* Sn2Sb (R-3m, No. 166): r2SCAN+rVV10 volume 33.7 Å³ per atom
* Cs2AuI (Fm-3m, No. 225): r2SCANh volume 44.7 Å³ per atom
* CaCr2Se4 (Fd-3m, No. 227): r2SCAN+rVV10 volume 24.0 Å³ per atom
* Co3MnO8 (P-3m1, No. 164): r2SCAN volume 8.8 Å³ per atom
* CoSnSi2 (P4/mbm, No. 127): r2SCAN volume 20.0 Å³ per atom
* LiRuO3 (R3c, No. 161): HSE06 volume 9.6 Å³ per atom
* MoPt3P5 (Pca21, No. 29): r2SCAN+rVV10 volume 15.5 Å³ per atom
* Ti3Nb2Mn5 (P4/nmm, No. 129): r2SCAN volume 13.7 Å³ per atom
* CrGeI4 (P2/m, No. 10): r2SCAN+rVV10 volume 34.1 Å³ per atom
* Cr3SiTe3 (Cm, No. 8): r2SCAN volume 22.4 Å³ per atom
* Pd15P2 (R-3, No. 148): r2SCAN volume 14.9 Å³ per atom [experimental value: volume 14.65 Å³/atom (diffraction)]
* W3MnC4 (P-6m2, No. 187): PBEsol volume 9.7 Å³ per atom